HSE06@PBE predicts that the (10-10) surface plane of wurtzite AsGa (film thickness 3.5 Å) has a CBM depth below vacuum of 3.24 eV. Experiment gives AsGa (cubic, F-43m) an electron affinity of 4.07 eV.

PBE predicts that the (010) surface of NbMnP [Pnma] (7.2 Å film) has a calculated band-gap energy of 0.00 eV.

PBEsol predicts that the (001) surface plane of rutile (O2Ti) (film thickness 4.4 Å) has an IP of 5.39 eV. In experiments on it, the ionisation energy is 7.57 eV (single crystal, (001) face, UPS work function plus XPS valence-band edge).

PBEsol gives B substituting for C (B_{C}) (site 1 of 4) in C2GeSi2Sn [P3m1, #156] (substitution level 1/12) an a-axis lattice constant of 3.488 Å, a unit-cell parameter c of 17.67 Å, an average bond length at the dopant site (4 nearest neighbors) of 2.080 Å and a ΔV_atom/V_atom of 0.927 %.